Simulation summary

Task: estimate the LDA result for Ni2BaGeSi (space group I4mm).
Answer: formation energy -0.52 eV/atom

Q: What does PBEsol give for SrCaTa2O6 (space group I-42m)?
A: The formation energy is -2.95 eV/atom.

Task: estimate the PBE result for Pb2Ir3Se2 (space group R-3m).
Answer: volume 21.4 Å³/atom

Q: What does PBEsol give for Sn2Co2CuAg3 (space group Amm2) (remark: doubtful)?
A: The density of states within about 0.2 eV of the Fermi level is 0.754 states/eV per atom.

Task: estimate the PBEsol result for fluorite-type Al2Pt.
Answer: calculated band gap 0.00 eV
In the lab, it shows a band gap of 0 eV (a metal, no gap).

Task: estimate the WC result for Hf2CSi (space group Pmmn) (under 3 GPa pressure).
Answer: density of states within about 0.2 eV of the Fermi level 0.260 states/eV per atom

Task: estimate the PBE result for SnCdSTe (space group R3m).
Answer: volume 32.5 Å³/atom

Q: What does PBE+D3(BJ) give for ordered W0.75Mo0.25S0.5Se1.5 (space group Pm) (+4.5% [010] uniaxial strain)?
A: The lattice constant a is 5.564 Å, the lattice constant b is 3.390 Å, the lattice constant c is 12.54 Å, the density is 8.322 g/cm³, the mean distance to the nearest neighbour is 2.464 Å and the shortest distance from Mo to its first shell of neighbours is 2.398 Å.

Q: What does PBE+D3(BJ) give for Bi2SbSe3 (space group P3m1) (+2% biaxial strain in the (0001) plane)?
A: The energy relative to the unstrained cell is 5.481 meV/atom and the mean in-plane stress, positive in tension is 1.535 GPa.

Q: What does PBEsol give for Sn6Ni3Co3Mg (space group Cmm2) (-1.6% (001) biaxial strain)?
A: The magnetic moment is 0.07 μB/atom.

Q: What does PBEsol give for K2SeBr6 (space group Fm-3m) (+2.25% biaxial strain in the (001) plane)?
A: The calculated band gap is 1.47 eV.

Q: What does r²SCAN give for perovskite-type Rh3YB (space group Pm-3m) (+3% (110) biaxial strain)?
A: The volume is 15.1 Å³/atom.
In the lab, unstrained Rh3YB (Pm-3m) shows a volume of 14.44 Å³/atom (diffraction).

Task: estimate the HSE06 result for Bi4Se3Te3 (space group Pm) (+1.5% biaxial strain in the (001) plane).
Answer: calculated smallest direct gap 1.115 eV

Task: estimate the LDA result for AlGaInN3 (space group P3m1).
Answer: hole mass (harmonic mean over directions) 0.531 m_e

Q: What does LAK give for PbVO4 (space group Cmmm) (remark: not the ground state)?
A: The magnetic moment is 0.16 μB/atom.

Q: What does MACE-MPA-0+D3(BJ) (machine-learned potential) give for TiO2 (space group P3221)?
A: The volume is 18.7 Å³/atom.
In experiments on TiO2 (P42/mnm), the volume is 10.39 Å³/atom (diffraction).

Q: What does PBE give for Mn2VP12 (space group C2/c)?
A: The magnetic moment is 0.07 μB/atom.

Task: estimate the SCAN result for ZrHf2Sr3O9 (space group P4/mmm).
Answer: calculated smallest direct gap 4.344 eV

Task: estimate the PBE result for CdPbF4 (space group P4/mmm) (+1.5% [110] uniaxial strain).
Answer: volume 15.8 Å³/atom

Task: estimate the r²SCAN+D3(BJ) result for AlF3 (space group Pm-3m) (+2% (001) biaxial strain).
Answer: volume 12.2 Å³/atom
In the lab, unstrained AlF3 (R-3c) shows a volume of 10.92 Å³/atom (diffraction).

Task: estimate the LAK result for TiSiO4 (space group F-43m) (biaxially strained by +1.5% in the (001) plane, cell otherwise fixed).
Answer: energy relative to the unstrained cell 6.255 meV/atom and mean in-plane stress, positive in tension 3.629 GPa

Task: estimate the non-SCC DFTB+LJ (tight binding) result for BN (space group P63/mmc) (+1.2% (0001) biaxial strain).
Answer: calculated band gap 3.45 eV
Experiment gives unstrained BN (hexagonal, P63/mmc) a band gap of 6.0 eV (direct).

Task: estimate the PBEsol result for ordered Pt2Si0.5Ge0.5 (space group P-6m2).
Answer: density 16.31 g/cm³, mean distance to the nearest neighbour 2.534 Å, lattice constant a 4.148 Å, lattice constant c 6.020 Å and mean distance from the Pt site to its first shell of neighbours 2.806 Å

Task: estimate the PBE result for Sc2Ge2S5 (space group P-3m1).
Answer: hole mass (harmonic mean over directions) 0.508 m_e